Calculated properties

Crystal, Symmetry, System, Method, Remark, Result, measured
Mn3Fe2Ni2, Imm2, at 15 GPa, MEAM (force field), -, mean atomic volume 11.0 Å³/atom, -
ordered GaP0.6As0.4, C2, -, PET-OMat-S (machine-learned potential), -, mean atomic volume 22.0 Å³/atom, -
Ag2S3, R-3m, at 7.5 GPa, SOGGA, -, DOS near EF (about ±0.2 eV) 0.407 states/eV per atom, -
SrLaVO4, I4mm, -, hybrid DFT (HSE06), -, largest local magnetic moment (spin contribution) 1.575 μ_B, -
NbWRu2Rh2, Imm2, -, SevenNet-0 (machine-learned potential), -, mean atomic volume 15.3 Å³/atom, -
sigma-phase Ta2Al, -, +0.5% uniaxial strain along [100], DFT (PBEsol), -, mean atomic volume 16.8 Å³/atom, -
Rb2Ga2As2O, C2/m, -, LAK, -, calculated E_gap 1.47 eV, -
ScSn2TaO6, Fm-3m, -, hybrid DFT (HSE06), -, mean atomic volume 13.3 Å³/atom, -
Ta6ZrRu, I4/mmm, on the lattice of Ta6VRu, DFT (PBEsol), -, DOS near EF (about ±0.2 eV) 0.890 states/eV per atom, -
wolframite-type NiMoO4, -, "+1.6% uniaxial strain along [010], other dimensions held", DFT (PBEsol), -, largest local magnetic moment (spin contribution) 1.470 μ_B; strain energy 1.800 meV per atom; axial stress under uniaxial loading (tensile positive) 3.972 GPa, "unstrained NiMoO4 (C2/m): ordered moment = 1.62 μB (for Ni, 1.5 K, neutron powder diffraction)"
CaNb2In4, I4/mmm, -, PBEsol+DMFT, -, max. long-lived d moment (PM state) 0.290 μ_B; instantaneous d-shell moment (maximum over sites) 1.808 μ_B; quasiparticle mass renormalisation 1.222, -
Y3IrCuNiAl3, P-62m, -, DFT (PBEsol), -, DOS near EF (about ±0.4 eV) 0.784 states/eV per atom, -
Co3NiAl2, Cm, "+1.6% biaxial strain in the (100) plane, other dimensions held", DFT (r2SCAN), -, "DOS near EF (about ±0.2 eV) 0.598 states/eV per atom; electron spin polarization in an energy window around EF -41.70 %; largest local magnetic moment (spin contribution) 1.681 μ_B; strain energy 5.374 meV per atom; average in-plane normal stress (+ tensile, − compressive) 4.621 GPa", -
Ag3Rh3Ir6Al4, Cm, -, DFT (PBEsol), -, E_form -0.17 eV/atom, -
Cd4OS3, Pmn21, +1.5% uniaxial strain along [100], SevenNet-l3i5 (machine-learned potential), -, strain energy 0.748 meV per atom; axial stress under uniaxial loading (tensile positive) 0.680 GPa, -
FeCuSi, P63/mmc, -, DFT (PBEsol), not the ground state, softest optical mode frequency at q = 0 (negative if unstable) 73.08 1/cm, -